Simulation summary

When BaB2C6 in Amm2, #38 is calculated with PET-OMat-S (machine-learned potential) (remark: without LO-TO splitting), the highest-frequency Γ mode without LO–TO splitting is 1389 cm⁻¹.
When TiMoSe2Te2 in Pm, #6 is calculated with DFT-PBE (remark: doubtful: it includes the strain energy of another functional's geometry), the formation enthalpy is -0.5 eV atom⁻¹.
We ran CHGNet 0.3.0 (machine-learned potential) on AlAs ((110) in-plane biaxial strain of -0.8%) and found that its strain energy Es is 0.431 meV/atom and its mean in-plane stress σ∥ (positive = tensile) is -0.502 GPa.
We ran DFT-PBEsol on ordered Nb0.5Ta0.5Si2 in Amm2, #38 and found that its calculated band gap is 0.0 eV.
When AgIn4AuSn4 in C2 (+2.4% biaxial strain in the (010) plane) is calculated with PET-OMat-S (machine-learned potential), the strain energy Es is 3.630 meV/atom and the mean in-plane stress σ∥ (positive = tensile) is 0.889 GPa.
When Mg2BiBr in R3m is calculated with DFT (LDA) (remark: without LO-TO splitting), the highest-frequency Γ mode without LO–TO splitting is 268 cm⁻¹.
We ran PET-OMat-S (machine-learned potential) on rock-salt HfC ((001) in-plane biaxial strain of -2%) and found that its strain energy Es is 18.29 meV/atom and its mean in-plane stress σ∥ (positive = tensile) is -12.36 GPa.
When ordered Si0.75Ge0.25O2 in R-3, #148 ((0001) in-plane biaxial strain of +1.5%) is calculated with DFT-PBEsol, the direction-averaged hole mass mh (harmonic mean) is 1.432 m_0, the strain energy Es is 5.051 meV/atom and the mean in-plane stress σ∥ (positive = tensile) is 7.087 GPa.
We ran DFT-PBE on Ti2NBr in Pmm2, #25 ((001) in-plane biaxial strain of +0.75%) and found that its V/N is 14 Å^3/atom.
We ran DFT-PBEsol on NaLaAsI in P4/mmm, #123 (remark: doubtful: the gap is so narrow that the bands may be inverted) and found that its average electron effective mass is 0.12 m_0.
When ScBi2GaO6 in R3, #146 (-0.5% uniaxial strain parallel to [0001]) is calculated with DFT-PBE, the strain energy Es is 0.145 meV/atom and the uniaxial normal stress (compression negative) is -0.671 GPa.
We ran PW91 on ordered Cd0.6Zn0.4O in R-3m, #166 and found that its calculated band gap is 0.0 eV. As measured, Cd0.6Zn0.4O (alloy, Fm-3m) has an optical gap of 3.0 eV (film, Transmission and reflection).
We ran revPBE on AgHfS2 in R3m, #160 and found that its V/N is 20 Å^3/atom.
When CuSnSb2 in R3m is calculated with PET-OMat-S (machine-learned potential), the formation enthalpy is 0.1 eV atom⁻¹.
When PbSi3C2Ge2 in P3m1, #156 is calculated with DFT-r2SCAN (remark: doubtful: it includes the strain energy of another functional's geometry), the formation enthalpy is 0.3 eV atom⁻¹.
We ran DFT-PBEsol on BaSr2Ti3O9 in P4/mmm, #123 ((001) in-plane biaxial strain of -0.8%) and found that its calculated minimum direct band gap is 2.117 eV.
We ran DFT-PBE on TeSe2 in P43212, #96 and found that its V/N is 33 Å^3/atom.
When ordered Ge1.5Sn1.5N4 in P-6, #174 ((0001) in-plane biaxial strain of -1.2%) is calculated with DFT-PBE, the lattice parameter along the a axis is 8.410 angstrom, the lattice parameter c is 3.290 angstrom, the crystallographic density Dx is 5.654 g/cc, the mean NN distance is 1.908 angstrom, the minimum distance from Ge to its nearest neighbors is 1.844 angstrom and the longest Ge–neighbour distance in the first coordination sphere is 1.910 angstrom.
When BiSbO4 in P-4m2, #115 (at 8 GPa) is calculated with DFT-PBE, the V/N is 12 Å^3/atom. Experiment gives BiSbO4 (C2/c) at ambient pressure a volume of 12.86 Å³/atom (293 K, diffraction).
We ran DFT-PBE on AuMnC2O6 in R-3, #148 and found that its DOS within ~0.2 eV of EF is 0.380 states/eV per atom, its near-EF spin polarization is 99.99 % and its maximum local spin moment is 3.410 Bohr magnetons.
We ran PBE+D3 on GeSSe in P3m1, #156 (-0.5% uniaxial strain parallel to [1-100]) and found that its strain energy Es is 0.208 meV/atom and its uniaxial normal stress (compression negative) is -0.534 GPa.
We ran DFT (LDA) on GaAlNAs in P3m1 (-3% biaxial strain in the (0001) plane) and found that its average Fermi velocity is 3.799 10⁵ m/s, its strain energy Es is 19.02 meV/atom and its mean in-plane stress σ∥ (positive = tensile) is -6.536 GPa.
When SnPtS4 in C2/m, #12 is calculated with DFT (LDA) (remark: doubtful: it includes the strain energy of another functional's geometry), the formation enthalpy is -0.5 eV atom⁻¹.
When K5Cr8O16 in P-1 is calculated with PBE+U, the maximum local spin moment is 2.940 Bohr magnetons.
We ran PW91 on Ti2ZrNbGe2Si6 in C222, #21 ((010) in-plane biaxial strain of +0.8%) (remark: doubtful: it includes the strain energy of another functional's geometry) and found that its strain energy Es is -4.579 meV/atom.
When In2GaAlO6 in P-6m2 (at 4 GPa) is calculated with DFT (LDA), the lattice parameter along the a axis is 3.240 angstrom, the lattice parameter c is 11.78 angstrom, the crystallographic density Dx is 6.548 g/cc, the mean NN distance is 1.931 angstrom, the minimum distance from Ga to its nearest neighbors is 1.870 angstrom and the longest Ga–neighbour distance in the first coordination sphere is 1.936 angstrom.
When NaAgGeS3 in P21 is calculated with r2SCAN+D3(BJ) (remark: doubtful: it includes the strain energy of another functional's geometry), the formation enthalpy is -0.7 eV atom⁻¹.
We ran DFT (LDA) on B2 NiAl in Pm-3m (+0.75% biaxial strain in the (111) plane) and found that its V/N is 11 Å^3/atom. In experiments on unstrained NiAl (Pm-3m), the volume is 11.96 Å³/atom (diffraction).
We ran SevenNet-l3i5 (machine-learned potential) on ScTaO4 in I-4m2, #119 and found that its modulus of rigidity (Hill average) is 51.15 GPa, its E_VRH is 139.7 GPa, its elastic constant C11 is 363.4 GPa, its elastic constant C12 is 100.2 GPa, its elastic constant C13 is 124.3 GPa and its elastic constant C33 is 194.7 GPa.
We ran PW91 on ordered Hg0.25Zn0.75S in P3m1, #156 ((0001) in-plane biaxial strain of -0.75%) and found that its average electron effective mass is 0.12 m_0.
When L12 ScGa3 in Pm-3m is calculated with PET-OMAD-S (machine-learned potential), the V/N is 17 Å^3/atom. Experimentally, it has a volume of 17.17 Å³/atom (diffraction).
We ran SevenNet-0 (machine-learned potential) on ordered HgS0.5Se0.5 in P3m1, #156 ((0001) in-plane biaxial strain of -3%) and found that its lowest optical phonon frequency at Γ (imaginary shown as negative) is 16.00 cm⁻¹.